Computed values

B2 MgAg (space group Pm-3m); rVV10; average volume per atom 18.6 A^3/atom [expt.: volume 17.64 Å³/atom (diffraction)]
MgTe (space group Fm-3m); DFT-r2SCAN; average volume per atom 26.3 A^3/atom [expt.: MgTe (P63mc): volume 32.42 Å³/atom (diffraction)]
Fe3PdNi2 (space group C2/m); EAM (force field); average volume per atom 12.0 A^3/atom
V2CrTa3C6 (space group C2/m), +0.8% biaxial strain in the (100) plane; PET-OMat-S (machine-learned potential); average volume per atom 10.3 A^3/atom